Calculated properties

| Crystal | Symmetry | Case | experiment | Method | Remark | Result |
|---|---|---|---|---|---|---|
| BiNbTe4(110) slab | Imma, orthorhombic | 8.5 Å thick | - | DFT (PBEsol) | - | calculated bandgap energy 0.00 eV |
| Ba3Cd2Sb4(010) slab | C2/m, monoclinic | 4.9 Å thick | - | DFT (PBE) | - | E_vac − E_CBM 2.75 eV |
| MoTaS2Se2 | P3m1, trigonal | substitutional phosphorus impurity at the sulfur site (P_S) (next to 3 Ta), 1 out of 8 | - | PBE+D3(BJ) | - | substitution energy 2.01 eV |
| Mn3Ni3AsP2 | P-6, hexagonal | substitutional bismuth impurity at the phosphorus site (Bi_P) (next to 6 Mn and 3 Ni), x_Bi = 25% | - | DFT (PBEsol) | - | length of lattice vector a 6.037 Å; unit cell dimension c 3.503 Å; average bond length at the dopant site (9 nearest neighbors) 2.617 Å; relative change in volume per atom 7.770 % |
| Rb3Ge3BrCl2I6 | Cm, monoclinic | - | - | DFT (PBEsol) | - | hole conductivity effective mass (directional harmonic mean) 0.062 m₀ |
| ordered RuGe0.5Si0.5(001) slab | P21, monoclinic | 4.8 Å thick | bulk RuGe0.5Si0.5 (alloy, P213): band gap = 0.2 eV (electrical transport) | DFT (PBE) | - | calculated bandgap energy 0.00 eV |
| Ga3NPAs(11-20) slab | P3m1, trigonal | 7.5 Å thick | - | DFT (PBE) | - | ionization energy 5.27 eV |
| YSc2GaN4 | Pmm2, orthorhombic | - | - | DFT (PBEsol) | - | atomic volume 11.7 Å³ per atom |
| GeSb2Se2Te2 | R3m, rhombohedral | sheet, 1 ML | - | rev-vdW-DF2 | doubtful: the gap is so narrow that the bands may be crossed or inverted | calculated bandgap energy 0.04 eV |
| ordered Ge0.25Si0.75 | P3m1, trigonal | neutral interstitial hydrogen atom (H_i), 48 atoms/cell | - | DFT (r2SCAN) | doubtful: the moment doesn't fit the electron count, so bands are partly filled on this k-mesh | total magnetic moment per cell 0.553 μB; largest local magnetic moment (spin contribution) 0.037 μB |
| LiSbSe2 | - | sheet | - | DFT (PBEsol) | - | length of lattice vector a 3.963 Å; vertical height h between the lowest and highest atoms 8.743 Å |
| L12 FePd3 | Pm-3m | (111) surface, 6.6 Å film | - | DFT (PBEsol) | - | mean NN distance 2.652 Å; film thickness (nucleus to nucleus) 4.412 Å; minimum distance between any two atoms 2.620 Å |
| W2Ti2S5Te3 | Cm | - | - | r²SCAN+D3(BJ) | - | average bond length from Ti to its 4 closest atoms 2.406 Å |
| BiSbTe3 | R3m, rhombohedral | sheet, 3-layer-thick film | - | PBEsol+D3(BJ) | - | calculated bandgap energy 0.37 eV |
| Ba2ZrMnO6 | P4/mmm | - | - | DFT (PBE) | not the ground state | magnetic moment per atom 0.30 μB per atom |
| SrIrO3 | Cmcm, orthorhombic | neutral oxygen monovacancy (V_O) (4-fold site), 30 atoms per supercell, pure elements as reference | - | DFT (PBE) | - | E_form 3.50 eV |